Calculated properties

MS0 predicts that Si4CN3 (space group #65) has a density of states within about 0.2 eV of the Fermi level of 0.234 states/eV per atom.
HSE06 hybrid DFT gives MoMn2Al5 (space group #139) a density of states within about 0.2 eV of the Fermi level of 0.299 states/eV per atom, a spin polarisation near the Fermi level of -15.45 % and a largest spin moment on one atom of 3.651 μB.
r2SCAN meta-GGA gives Ti3N2 (space group #167) (using the Zr3N2 cell parameters) a mean distance to the nearest neighbour of 2.273 Å and a mean distance from the Ti site to its 4 nearest neighbours of 2.277 Å.
PET-MAD-S 1.6 (machine-learned potential) predicts that Hf3GaC2 (space group P63/mmc) has a lowest optical phonon at the zone centre (negative if imaginary) of 44.26 cm⁻¹.
PET-MAD-S 1.6 (machine-learned potential) gives InGeTe2 (space group #123) a volume of 28.4 Å³ per atom.
PET-OMat-S (machine-learned potential) gives hcp Co (space group #194) a lowest optical phonon at the zone centre (negative if imaginary) of 153.9 cm⁻¹.
HSE06+D3 predicts that β-TeO2 (space group Pbca) (at 4 GPa) has a volume of 14.1 Å³ per atom. Measurements on TeO2 (Pbca) at ambient pressure find a volume of 15.36 Å³/atom (diffraction).
GGA-PBEsol gives Co2C (space group Pnnm) (-1.5% uniaxial strain along [100]) a volume of 8.8 Å³ per atom. As measured, unstrained Co2C (Pnnm) has a volume of 9.38 Å³/atom (diffraction).
SevenNet-0 (machine-learned potential) gives Fe5Pb2Ge (space group #139) (remark: without LO-TO splitting) a highest zone-center phonon of 194 cm⁻¹.
r2SCAN meta-GGA gives Mo3Ir2NiSi3 (space group #156) a density of 9.463 g/cm³, a mean distance to the nearest neighbour of 2.450 Å, a lattice constant a of 3.928 Å, a lattice constant c of 10.71 Å and a mean distance from the Ir site to its 8 nearest neighbours of 2.560 Å.
HISS predicts that Ca6Ga2O (space group #225) (remark: without LO-TO splitting) has a highest zone-center phonon of 321 cm⁻¹.
DFT-LDA predicts that NiOF3 (space group #12) (remark: doubtful: it includes the strain energy of another functional's geometry) has a formation energy of -1.22 eV per atom.
GGA-PBEsol predicts that MnAgF6 (space group #148) (using the ReAgF6 cell parameters) has a density of states within about 0.2 eV of the Fermi level of 0.758 states/eV per atom, a spin polarisation near the Fermi level of 97.41 % and a largest spin moment on one atom of 2.405 μB.
rVV10 predicts that C4H2N10O7 (space group #7) (external pressure of 1.5 GPa) has a volume of 10.0 Å³ per atom. As measured, C4H2N10O7 (Pc) at ambient pressure has a volume of 10.80 Å³/atom (173 K, diffraction).
vdW-DF2 gives CsOsBr6 (space group #166) (external pressure of 4 GPa) a volume of 32.6 Å³ per atom.
PBEsol+DMFT predicts that hexagonal Laves phase Mn2Co3Ge (space group P63/mmc) (-1% biaxial strain in the (11-20) plane) has a largest lasting moment of a d shell in the paramagnet of 3.586 μB and a largest instantaneous moment of a d shell of 3.736 μB.
HSE06 hybrid DFT predicts that Zr2Hf2S7Se (space group #8) (external pressure of 8 GPa) has a lattice constant a of 12.16 Å, a lattice constant b of 7.092 Å, a lattice constant c of 7.013 Å, a density of 5.643 g/cm³, a mean distance to the nearest neighbour of 2.509 Å and a shortest distance from Hf to its first shell of neighbours of 2.492 Å.
GAM predicts that Mg2ScNi9 (space group #166) ((0001) in-plane biaxial strain of +2%) has a magnetic moment of 0.25 μB per atom.
HSE06 hybrid DFT predicts that FeSi (space group #194) (initially NiAs-type) (remark: doubtful) has a largest spin moment on one atom of 2.143 μB.
GGA-PBEsol gives Zr4NiGaN2 (space group #187) a density of states within about 0.2 eV of the Fermi level of 0.678 states/eV per atom.
MS1 gives Pb3Te2Br2 (space group C2/m) a hole mass (harmonic mean over directions) of 0.306 m_e.
r2SCAN meta-GGA predicts that WTi2O6 (space group #5) (remark: doubtful: it includes the strain energy of another functional's geometry) has a formation energy of -2.60 eV per atom.
GGA-PBEsol predicts that Pb2CdSnS4 (space group Imm2) has a density of states within about 0.4 eV of the Fermi level of 0.071 states/eV per atom and an energy relative to the P4mm order of 5.386 meV/atom.
DFT-LDA gives CuIn3 (space group #221) a volume of 20.4 Å³ per atom.
HSE06 hybrid DFT gives VTaMoIr (space group #216) a bulk modulus of 278 GPa.
GGA-PBEsol predicts that CdSnZn2Te4 (space group #82) has a volume of 33.2 Å³ per atom.
GGA-PBEsol predicts that BaSrPbF6 (space group #44) (+1% uniaxial strain parallel to [100]) has a volume of 17.5 Å³ per atom.
HSE06 hybrid DFT gives Pb3SrTa2O9 (space group #164) a calculated band gap of 3.81 eV.
rVV10 gives C26H26Cl2N2S3 (space group #2) a volume of 10.5 Å³ per atom.
HSE06 hybrid DFT predicts that orthorhombic MgSiN2 (uniaxially strained by +1.6% along [001], zero transverse strain) has a calculated smallest direct gap of 5.849 eV, a hole mass (harmonic mean over directions) of 1.356 m_e, an energy relative to the unstrained cell of 2.852 meV/atom and a uniaxial stress, positive in tension of 5.514 GPa. In experiments on MgSiN2 (Pna21), the smallest direct gap is 6.35 eV (film, optical transmittance).
DFT-LDA predicts that La2FeScSe6 (space group #225) (external pressure of 1 GPa) has a density of states within about 0.2 eV of the Fermi level of 0.574 states/eV per atom, a spin polarisation near the Fermi level of -81.47 % and a largest spin moment on one atom of 0.846 μB.
optPBE-vdW gives MoRuIrO6 (space group #164) (ordered, space group P-3m1, 0% unlike pairs) (remark: doubtful: it includes the strain energy of another functional's geometry) a formation energy of -1.16 eV per atom.